compound  symmetry  system  functional  remark  result  experimental value
S  No. 154  -  DFT-PBE  doubtful  cell volume per atom 34.0 Å³/atom  S (Fddd): volume 25.52 Å³/atom (diffraction)
IrCoSi₂  No. 4  -  MACE-MPA-0 (machine-learned potential)  without LO-TO splitting  ω_max(Γ) 409 cm^-1  -
Al₆PAs₃Sb₂  No. 25  +1.2% uniaxial strain parallel to [010]  DFT (LDA)  -  cell parameter a 4.138 angstrom; b-axis length 4.088 angstrom; c 17.13 angstrom; density 3.789 g/cm3; ⟨dNN⟩ 2.487 angstrom; distance from aluminum to the closest atom in its first coordination shell 2.406 angstrom  -
AuCuAs  No. 129  -  DFT-PBEsol  -  cell volume per atom 16.5 Å³/atom  -
SnZnTe₂  No. 59  under 4 GPa pressure  DFT (LDA)  -  cell volume per atom 24.5 Å³/atom  -
Mg₆S₄TeSe  No. 143  -  DFT-PBEsol  doubtful  hole conductivity effective mass (directional harmonic mean) 0.699 mₑ  -
cubic LaAlO3  Pm-3m  -1% uniaxial strain along [110]  PET-OMAD-S (machine-learned potential)  -  cell volume per atom 10.9 Å³/atom  unstrained LaAlO3 (Pm-3m): volume 11.11 Å³/atom (diffraction)
ZrTiSiGe  No. 6  -  DFT-PBE  doubtful: it includes the strain energy of another functional's geometry  ΔEf -0.72 eV atom⁻¹  -
B1 BeSe  -  -  GFN1-xTB (tight binding)  -  θD from elastic constants 559.6 K  -
CsRbH2  P4/mmm  -  vdW-DF-C09  -  θD from elastic constants 202.7 K  -
Ga₂NP  No. 8  +1% uniaxial strain parallel to [100]  DFT-PBEsol  -  longest P–X distance (X = first-shell neighbor) 2.425 angstrom; avg. transverse strain εT -0.241 %  -
SnSi₅  No. 156  strained +2.4% in shear between [0001] and [112̄0]  DFT-r2SCAN  -  lowest ω_opt(Γ) (< 0 if imaginary) 71.61 cm^-1  -